DFT results

With PET-OMat-S (machine-learned potential), we obtain for Cd2ZnHgS2Se2 (space group #6) (1 + 1 superlattice) a Voigt–Reuss–Hill shear modulus of 18.03 GPa, a VRH Young's modulus of 48.14 GPa, a ν_H of 0.335, a longitudinal wave velocity of the polycrystalline aggregate of 3.616 km/s, an isotropic aggregate V_S of 1.800 km/s and a Θ_D (elastic) of 201.4 K.
With r2SCAN, we obtain for CdZnSeS (space group #115) (4 + 4 superlattice) a hole effective mass m_h* harmonically averaged over directions of 0.373 mₑ.
Calculations on SiO2 (space group Fd-3m) with LDA yield a volume per atom of 17 Å³/atom. Experimentally, it has a volume of 15.04 Å³/atom (diffraction).
With PBEsol, we obtain for NiPdAgSn (space group #129) (1 + 1 superlattice) a density ρ of 10.69 g/cm3, a mean NN distance of 2.671 Å, a cell length a of 4.347 Å, a length of lattice vector c of 6.441 Å, a mean Ni–neighbor distance (8 nearest neighbors) of 2.641 Å and a mean Pd–neighbor distance (8 nearest neighbors) of 2.772 Å.
With GFN1-xTB (tight binding), we obtain for NbWSe2S2 (space group P3m1) (4 + 4 superlattice) a volume per atom of 17 Å³/atom.
Calculations on platinum (Pt) with revPBE yield a volume per atom of 16 Å³/atom. When it is measured, the volume is 15.09 Å³/atom (diffraction).
Calculations on K2AgAs (space group #63) with optB88-vdW (remark: doubtful: it includes the strain energy of another functional's geometry) yield an E_f of -0.5 eV per atom.
With r2SCAN, we obtain for Rh2SiGe (space group #26) (1 + 1 superlattice) a mean Si–neighbor distance (8 nearest neighbors) of 2.550 Å.
With PBE, we obtain for CuCoNiGe2 (space group #6) (2 + 2 superlattice) an E_f of -0.2 eV per atom.
With PBEsol, we obtain for vacancy-ordered double perovskite cesium hexachlorotungstate(IV) (space group #225) a volume per atom of 29 Å³/atom. Experimentally, it has a volume of 29.87 Å³/atom (293 K, diffraction).
Calculations on WSiC2 (space group #186) with PBE+SOC yield a N(E) within ~0.4 eV of E_F of 0.384 states/eV per atom.
With PBEsol, we obtain for PdIrCo4Pt2 (space group #13) (2 + 2 superlattice) an E_f of 0.0 eV per atom.
With PBE+D3(BJ), we obtain for VMoSSeTe2 (space group P3m1) (1 + 1 superlattice) a density ρ of 6.816 g/cm3, a mean NN distance of 2.528 Å, a cell length a of 3.363 Å, a length of lattice vector c of 12.77 Å, a mean Mo–neighbor distance (6 nearest neighbors) of 2.572 Å and a mean V–neighbor distance (6 nearest neighbors) of 2.571 Å.
With PBE+D3(BJ), we obtain for a 2D form of bismuth(III) sulfide (Bi2S3) (two layers, parallel, S over Bi) a calculated smallest valence-to-conduction band gap at the same k-point of 0.863 eV.
Calculations on As2FeGaO6 (space group R3m) with HSE03 (remark: not the ground state) yield a calculated band gap of 2.6 eV.
Calculations on a sheet of VS2 (two layers, parallel, S over a hollow) with LDA yield a magnetization M of 0.0 μ_B/atom.